{"formula": "InAs", "sg": "Pa-3", "experiment": "InAs (F-43m): volume = 27.79 Å³/atom (diffraction)", "xc": "GGA-PBE", "volume [Å³ per atom]": 26.8}
{"formula": "Nb3Au", "sg": "Pm-3n", "experiment": "volume = 17.56 Å³/atom (diffraction)", "xc": "GGA-PBEsol", "volume [Å³ per atom]": 17.4}
{"formula": "Bi3SbSn4O14", "sg": "R-3m", "xc": "GGA-PBE", "volume [Å³ per atom]": 14.0}
{"formula": "TaNb2AsP2", "sg": "Cm", "xc": "GGA-PBEsol", "volume [Å³ per atom]": 16.0}
{"formula": "TaPbPCl", "sg": "P3m1", "xc": "PBE+D3(BJ)", "volume [Å³ per atom]": 22.5}
{"formula": "Tl6TaNbS4Se4", "sg": "Cmm2", "xc": "GGA-PBE", "volume [Å³ per atom]": 31.4}
{"formula": "Ga5PAs2Sb2", "sg": "R3m", "xc": "GGA-PBEsol", "volume [Å³ per atom]": 24.4}
{"formula": "CoNiCu", "sg": "I4mm", "xc": "MACE-MPA-0 (machine-learned potential)", "volume [Å³ per atom]": 11.3}
{"formula": "CdHg3Se2Te2", "sg": "Cmm2", "xc": "r²SCAN", "volume [Å³ per atom]": 32.4}
{"formula": "Mn2SiGe", "sg": "P21", "xc": "GGA-PBEsol", "volume [Å³ per atom]": 11.9}
{"formula": "SrBaRhO4", "sg": "I4mm", "xc": "SevenNet-0 (machine-learned potential)", "volume [Å³ per atom]": 15.1}
{"formula": "TiTaSi4", "sg": "F222", "xc": "PET-OMat-S (machine-learned potential)", "volume [Å³ per atom]": 14.4}
{"formula": "InGa3As4", "sg": "P3m1", "xc": "GFN1-xTB (tight binding)", "volume [Å³ per atom]": 24.4}
{"formula": "Pd", "sg": "Fm-3m", "experiment": "volume = 14.75 Å³/atom (diffraction)", "xc": "GGA-PBEsol", "volume [Å³ per atom]": 14.5}
{"formula": "gamma''-FeN", "experiment": "volume = 9.99 Å³/atom (diffraction)", "xc": "GGA-PBEsol", "volume [Å³ per atom]": 9.1}
{"formula": "CuPt-ordered Ga2AsSb", "sg": "R3m", "xc": "r²SCAN", "volume [Å³ per atom]": 25.8}
{"formula": "V2Cl", "sg": "C222", "xc": "GGA-PBE", "volume [Å³ per atom]": 15.1}
{"formula": "YFeNiPt3", "sg": "P-6m2", "xc": "SevenNet-0 (machine-learned potential)", "volume [Å³ per atom]": 17.0}
{"formula": "beta-Ga2O3", "experiment": "volume = 10.44 Å³/atom (273 K, diffraction)", "xc": "MACE-MPA-0 (machine-learned potential)", "volume [Å³ per atom]": 10.9}
{"formula": "TaNb5O15", "sg": "P1", "xc": "SevenNet-0+D3(BJ) (machine-learned potential)", "volume [Å³ per atom]": 13.2}
{"formula": "Na3P", "sg": "Immm", "experiment": "Na3P (P63/mmc): volume = 23.32 Å³/atom (165 K, diffraction)", "xc": "revPBE+D3", "volume [Å³ per atom]": 20.9}
{"formula": "In2SeS", "sg": "P63mc", "xc": "MACE-MPA-0+D3(BJ) (machine-learned potential)", "volume [Å³ per atom]": 28.8}
{"formula": "ThIr3B2", "sg": "P6/mmm", "experiment": "volume = 13.84 Å³/atom (diffraction)", "xc": "GGA-PBEsol", "volume [Å³ per atom]": 13.7}
{"formula": "Ge5C3", "sg": "P-43m", "xc": "GFN1-xTB (tight binding)", "volume [Å³ per atom]": 15.3}